With r2SCAN, we obtain for titanium disilicide in Immm, orthorhombic (remark: doubtful: it includes the strain energy of another functional's geometry) an energy relative to the Fddd phase of 173.0 meV atom⁻¹.

Calculations on hexagonal gallium phosphide with PBE+D3(BJ) yield a calculated band-gap energy of 1.38 eV. Experiment gives GaP (P63mc) a band gap of 2.19 eV (nanostructure, film, 10 K, photoluminescence excitation).

Calculations on IrPt7Si8 in Pm, monoclinic (+1.5% (100) biaxial strain) with r2SCAN yield a lattice constant a of 5.500 Å, a unit cell dimension b of 7.305 Å, a lattice parameter c of 6.061 Å, a crystallographic density D_x of 12.16 g/cm^3, an average nearest-neighbor distance ⟨d_NN⟩ of 2.416 Å and a shortest center-to-vertex distance in the Pt coordination polyhedron of 2.407 Å.

Calculations on cubic calcium titanate (at p = 3 GPa) with PBEsol yield a min. optical phonon freq. at Γ (imag. as negative) of -126.8 cm⁻¹.

Calculations on CCrS in Pmn21, orthorhombic with PET-MAD-S 1.6 (machine-learned potential) yield a mean atomic volume of 11.1 Å³/atom.

With HSE06, we obtain for Ge2STe in Cm (-2.4% uniaxial strain along [100]) a calculated lowest direct band-gap energy E_dir of 0.903 eV.

Calculations on LaOPZn in P4/nmm, tetragonal (+0.5% (100) biaxial strain) with PBE yield a m_e* of 0.26 m₀.

With PBEsol, we obtain for ordered Ge1.5Si1.5N4 in P-6, hexagonal (+2% (0001) biaxial strain) a mean biaxial stress (tension positive) of 9.026 GPa.

Calculations on gamma-HMnO2 with r2SCAN yield a shortest center-to-vertex distance in the O coordination polyhedron of 1.016 Å and a longest O bond length in the first coordination shell of 1.569 Å.

Calculations on Sn2NTe in Pmm2 with PBE yield a formation energy of 0.40 eV atom⁻¹.

With LDA, we obtain for CdMnSeTe in R3m, rhombohedral (-1% [0001] uniaxial strain) (remark: not the ground state) a m_e* of 0.70 m₀.

Calculations on ordered Ge0.75Si0.25O2 in C2/m, monoclinic (-1.6% [001] uniaxial strain) with rev-vdW-DF2 yield a hole effective mass (harmonic mean over directions) of 1.353 m₀.

With PET-MAD-S 1.6 (machine-learned potential), we obtain for AsIn3NP in Imm2, orthorhombic a Debye temperature Θ_D from the average sound velocity of 286.4 K.

With HSE06@PBE, we obtain for hexagonal diamond silicon (-0.75% (0001) biaxial strain) a calculated lowest direct band-gap energy E_dir of 1.831 eV. In experiments on unstrained Si (phase not stated), the smallest direct gap is 3.4 eV (4 K).

Calculations on CoGa5Sc in P4/mmm, tetragonal with PBE yield a formation energy of -0.44 eV atom⁻¹.

Calculations on an isolated sheet of gallium telluride with PBEsol yield a lattice constant a of 4.051 Å, an average nearest-neighbor distance ⟨d_NN⟩ of 2.551 Å, a thickness t measured between outermost atomic centres of 4.990 Å, a shortest center-to-vertex distance in the Te coordination polyhedron of 2.664 Å and a longest Te bond length in the first coordination shell of 2.664 Å.

With PBE, we obtain for GeN4Si2 in Pm, monoclinic (+2.4% (100) biaxial strain) a m_e* of 0.39 m₀.

With LDA, we obtain for an isolated sheet of iron selenide (remark: doubtful) a min. optical phonon freq. at Γ (imag. as negative) of 140.8 cm⁻¹.

With LDA, we obtain for TiNiIn in Amm2 (on the lattice of TiNiAl) a total magnetic moment per atom of 0.11 μB per atom.

With PET-OMat-S (machine-learned potential), we obtain for Ag12SbSn3 in Pmm2, orthorhombic a formation energy of -0.01 eV atom⁻¹.

Calculations on GeHfO8Zr2 in Amm2, orthorhombic (at p = 1.5 GPa) with PBEsol yield a calculated lowest direct band-gap energy E_dir of 2.637 eV.

Calculations on ordered K3Ta0.5Nb0.5O8 in C2, monoclinic (-3% (001) biaxial strain, out-of-plane dimension fixed) with HSE06@PBE yield a calculated lowest direct band-gap energy E_dir of 5.388 eV.

Calculations on SnMoSe4 in P-3m1 with PBE yield a calculated band-gap energy of 0.00 eV.

With r2SCAN, we obtain for As5NiOs3Sb3 in Pm, monoclinic a calculated band-gap energy of 0.00 eV.